Simulation summary

Crystal  Space group  System  Functional  Remark  Result  measured
Pt₃Al  #127  -  r²SCAN  -  average volume per atom 14.8 Å³/atom  -
NaMg₃AlTe₅  #198  -  r2SCAN+rVV10  -  ΔE_f -0.91 eV/atom  -
CsNaLiAlO₃  #9  -  PBE0  -  theoretical bandgap energy 5.55 eV  -
chalcopyrite MgSnAs₂  -  -  the study of doping limits (r2SCAN+rVV10, against HSE06's band edges)  -  p-type Fermi-level pinning energy above the valence-band maximum 0.36 eV; E_CBM − E_pin for n-type doping -0.20 eV  -
Hf₂O₃Se  #14  -  r²SCAN  -  average volume per atom 13.2 Å³/atom  -
SrTeO₃(001) surface  #14  -  band alignment in G0W0 (on r2SCAN's bands)  -  E_vac − E_VBM at the G0W0 level 6.74 eV; EA (G0W0) 0.81 eV  -
Tb₂Al₂Si₃  #166  -  r²SCAN  -  average volume per atom 21.5 Å³/atom  -
Zn₈(NH₂)₃(OH)₂F₁₁  #1  -  HSE06  -  average volume per atom 11.6 Å³/atom  -
Mg₂HfSn₂Se₈(201) surface  #12  -  r2SCAN+rVV10  may be polar  specific surface energy 0.48 J/m²  -
IrGe(011) surface  #62  -  RPBE  -  energy of adsorption of CO (GGA-RPBE) -1.21 eV  -
ordered CuAlTe₁.₅S₀.₅  #5  -  DD-r2SCANH with spin-orbit coupling  -  theoretical bandgap energy 2.10 eV  -
Cs₃Ca₂F₇  #123  -  r2SCAN+rVV10  -  ΔE_f -3.65 eV/atom  -
Lu₆Os₆Ga₁₆Si  #225  -  r²SCAN  -  decomposition energy ΔE_d (compound minus competing phases) 52 meV atom⁻¹; N(E_F) 0.41 per eV per atom  -
Zn₄P₆ON₁₂  #217  -  r²SCAN  -  density ρ 4.06 g/cm³; decomposition energy ΔE_d (compound minus competing phases) -15 meV atom⁻¹; E_coh per atom 4.45 eV/atom  -
MgHf4MoN6  C2/m  -  r²SCAN  -  incompressibility 263 GPa  -
Cd(OH)F  P63mc  -  r2SCAN+rVV10  -  electron DOS mass 0.39 mₑ; hole density-of-states effective mass 4.94 mₑ; smallest splitting between the lowest and next conduction bands near the conduction band minimum 2.21 eV; effective electron mass m_n* in the direction of lowest mass 0.36 mₑ; heaviest principal electron mass 0.47 mₑ; abs(E_c↑ − E_c↓) 0.00 eV  -
TlYSe2  P-3m1  -  HSE06+D3  -  ΔE_f -1.55 eV/atom  -
PtSiS  #198  -  r2SCAN+rVV10  -  modulus of rigidity (G) 94 GPa; Young modulus 237 GPa  -
ordered BeTe₀.₂₅S₀.₇₅  #31  -  r²SCAN  -  theoretical bandgap energy 3.40 eV  -
ordered Hf₀.₇₅Zr₂.₂₅O(0001) surface  #155  -  r²SCAN  -  specific surface energy 1.93 J/m²  -
Li6Nb2O7  P-1  (104) surface  r²SCAN  -  specific surface energy 0.89 J/m²  -
Al2SbAs  I-42d  (102) surface  r2SCAN+rVV10  -  specific surface energy 0.85 J/m²  -
GeAs  #148  -  r²SCAN  -  theoretical bandgap energy 1.57 eV  GeAs (monoclinic layered, C2/m): band gap 0.8 eV (single crystal, 77 K, scanning tunnelling spectroscopy)
RbZr2N3  I4/mmm  -  r²SCAN  -  ΔE_f -1.49 eV/atom  -
SrIn₂GeN₄  #121  -  r2SCAN+rVV10  -  modulus of rigidity (G) 53 GPa; Young modulus 138 GPa  -
SrCa₂BiN  #123  face: (0 0 1)  PBEsol  with most of the surface rearranged  average surface energy of the equilibrium crystal shape 0.88 J/m²; surface area fraction of the dominant form on the equilibrium crystal shape 44 %; flatness of the Wulff polyhedron 1; equilibrium crystal shape (ECS) elongation 1.03; equilibrium crystal shape (ECS) sphericity Ψ 0.98; energy of formation of a 5 nm nanocrystal -0.875 eV/atom  -
V₄Ga₂C₃(0001) surface  #194  -  r²SCAN  on (0001), with the saddle 0.01 eV below the gas  activation barrier E_a for dissociative adsorption of H₂O(g) calculated with the r2SCAN functional 0.00 eV  -
Cu₂HgSiSe₂S₂  #5  -  r2SCAN+rVV10  -  theoretical bandgap energy 0.46 eV  -
Nb4N5  I4/m  -  PBEsol  -  theoretical bandgap energy 0.00 eV  -
TiNi₁₄Al  #123  -  r²SCAN  -  largest site-resolved magnetic moment 0.91 μ_B; saturation magnetic polarisation J_s 0.45 T; magnitude of the spin polarisation of the Fermi-level density of states 67 %; E(lowest non-FM order) − E(FM) 46 meV per magnetic atom  -
Ni₂₉Al₅P₅  #99  -  r²SCAN  -  density ρ 7.59 g/cm³; decomposition energy ΔE_d (compound minus competing phases) 38 meV atom⁻¹; E_coh per atom 4.80 eV/atom; N(E_F) 0.38 per eV per atom  -
Zn5InTe6  R3m  -  MS2  -  total magnetic moment per atom 0.00 Bohr magnetons per atom  -